Computed values

AgInSe4Zn2 (I-42m), (001)-plane biaxial strain: -3% | HSE06 hybrid DFT | volume: 25 Å³ per atom
GeO8SiZr2 (I-4m2) | SevenNet-0 (machine-learned potential) | volume: 12 Å³ per atom
WCl6 (R-3), at 4 GPa | PET-OMAD-S+D3(BJ) (machine-learned potential) | volume: 20 Å³ per atom [lab value: WCl6 (R-3) at ambient pressure: volume = 25.50 Å³/atom (diffraction)]
AlLaSi (P-6m2) | HISS | volume: 23 Å³ per atom
anti-rutile NTi2, uniaxial strain ε = +0.75% along [110] | DFT (PBEsol) | volume: 12 Å³ per atom [lab value: unstrained NTi2 (P42/mnm): volume = 12.37 Å³/atom (diffraction)]
Si (Ia-3), -2.4% biaxial strain in the (001) plane | vdW-DF2 | volume: 19 Å³ per atom [lab value: unstrained Si (Ia-3): volume = 18.26 Å³/atom (diffraction)]
F6IrKRb2 (Fm-3m) | PET-OMAD-S (machine-learned potential) | volume: 18 Å³ per atom
Mg3SSe2 (Immm), (001)-plane biaxial strain: -2% | SOGGA11 | volume: 19 Å³ per atom
CaGa2Se4 (P-42m) | TM | volume: 28 Å³ per atom [lab value: CaGa2Se4 (Fddd): volume = 25.00 Å³/atom (diffraction)]
Hg3Al3S3I2Br (P31m) | r2SCAN meta-GGA | volume: 30 Å³ per atom
Cu2PbS2Se2Zn (Fmm2) | optB88-vdW | volume: 23 Å³ per atom
AsGaInN (Pmn21), (001)-plane biaxial strain: -2% | PET-OMat-S (machine-learned potential) | volume: 19 Å³ per atom
Mo5Ta2 (I4/mmm) | PET-MAD-S 1.6 (machine-learned potential) | volume: 16 Å³ per atom
Cu3In2O6Y (C2/m) | r2SCAN meta-GGA | volume: 14 Å³ per atom
CaSbSn2 (P4/mmm) | PET-OMat-S (machine-learned potential) | volume: 28 Å³ per atom
CuKNa2O2 (I4mm) | PET-MAD-S 1.6+D3(BJ) (machine-learned potential) | volume: 16 Å³ per atom
Br2CsRb (R-3m), under 3 GPa pressure | DFT (PBEsol) | volume: 37 Å³ per atom
AgCuLa2Si2 (P-6m2) | MS-PBEl | volume: 22 Å³ per atom
GeRh4SiTi2 (Cmmm), (001)-plane biaxial strain: -0.75% | DFT (PBEsol) | volume: 13 Å³ per atom
Rh3Zn (Pm-3m) | HSE06 hybrid DFT | volume: 14 Å³ per atom
K5P2Rb (P3m1) | DFT (PBEsol) | volume: 35 Å³ per atom
RhRuTa2 (Fm-3m) | MS-PBEl | volume: 16 Å³ per atom
Hf2Se2Te4Zr (P3m1) | DFT-LDA | volume: 26 Å³ per atom
CoGe2 (Cmce) | r2SCAN meta-GGA | volume: 14 Å³ per atom
Pt2AuZn3 (P4/mmm), at 4.5 GPa | r2SCAN meta-GGA | volume: 14 Å³ per atom
Al4BNP4 (R3m) | DFT (PBEsol) | volume: 16 Å³ per atom
AsB3N2 (P3m1) | DFT (PBEsol) | volume: 8 Å³ per atom
CdMgO2 (I-42d) | TPSSh | volume: 14 Å³ per atom
GaOTi6 (R-3) | r2SCAN meta-GGA | volume: 15 Å³ per atom
Hf2N4RuZr (P-6m2) | TM | volume: 11 Å³ per atom
Ag2CdPbTe4 (I-42m) | SevenNet-l3i5 (machine-learned potential) | volume: 36 Å³ per atom
Cd2Hg2SeTe3 (P3m1) | r2SCAN+rVV10 | volume: 33 Å³ per atom